{"compound": "Ta7Rh6", "space_group": "R-3m", "system": "(10-11) surface, 8.8 Å film", "method": "HSE", "remark": "doubtful: it includes the strain energy of another functional's geometry", "surface energy [J/m²]": 2.86}
{"compound": "AuSn", "space_group": "Pnma", "system": "(100) surface, 17.3 Å film", "method": "GGA-PBEsol", "density of states within about 0.2 eV of the Fermi level [states/eV per atom]": 0.436}
{"compound": "GaIn2P2Sb (0 1 0)", "space_group": "Cm", "system": "8.4 Å film", "method": "GGA-PBEsol", "electron affinity [eV]": 3.94}
{"compound": "MoLa2O6", "space_group": "I4_1/acd", "system": "substitutional Pt on the Mo site (Pt_Mo), 1 in 4", "method": "HSE", "remark": "doubtful", "calculated widest gap near the Fermi level [eV]": 1.544, "experiment": "MoLa2O6 (I41/acd): optical gap = 3.65 eV (at an unstated temperature, by reflection spectroscopy, on a powder)"}
{"compound": "TiHf2Zr3GeSi2", "space_group": "Amm2", "method": "MS-B86bl", "remark": "doubtful: it includes the strain energy of another functional's geometry", "formation energy [eV per atom]": -0.74}
{"compound": "ULi2N2 (11-20)", "space_group": "P-3m1", "system": "6.9 Å film", "method": "LDA", "density of states within about 0.2 eV of the Fermi level [states/eV per atom]": 1.173, "spin polarisation near the Fermi level [%]": 47.59, "largest spin moment on one atom [μB]": 1.482}
{"compound": "Al2FeMn", "system": "(110)-oriented slab, about 8 Å thick", "method": "vdW-DF-C09", "work function [eV]": 4.47}
{"compound": "Ga2Ca4N (1 1 0)", "space_group": "I4_1/amd", "system": "8.4 Å film", "method": "r²SCAN", "density of states within about 0.2 eV of the Fermi level [states/eV per atom]": 0.358}
{"compound": "SrMg2F6", "space_group": "P-31m", "method": "BLYP", "remark": "doubtful: it includes the strain energy of another functional's geometry", "formation energy [eV per atom]": -3.86}
{"compound": "Ni2PdPtFe2", "space_group": "P4/mmm", "method": "PET-OMat-S (machine-learned potential)", "remark": "without LO-TO splitting", "highest zone-center phonon frequency [cm⁻¹]": 255}
{"compound": "GaPtU", "space_group": "P-62m", "method": "AM05", "remark": "doubtful: it includes the strain energy of another functional's geometry", "formation energy [eV per atom]": -0.52}
{"compound": "PtFe3 (0001)", "space_group": "P6_3/mmc", "system": "10.6 Å film", "method": "GGA-PBEsol", "net magnetic moment [μB per atom]": 2.10}
{"compound": "ZnRh2Y2 (0 1 0)", "space_group": "C2/c", "system": "8.0 Å film", "method": "r²SCAN", "work function [eV]": 3.36}
{"compound": "BaIrRhSi2", "space_group": "I-4m2", "method": "BEEF-vdW", "density of states within about 0.2 eV of the Fermi level [states/eV per atom]": 0.258}
{"compound": "ZnHgCd4Te6", "space_group": "R3", "system": "neutral Hg-on-Te antisite (Hg_Te) (next to 3 Cd and 1 Zn), 24-atom cell, from the pure elements", "method": "r²SCAN", "formation energy [eV]": 2.65}
{"compound": "ZnCoFe (1 0 0)", "space_group": "I4mm", "system": "11.4 Å film", "method": "PET-OMat-S (machine-learned potential)", "surface energy [J/m²]": 2.08}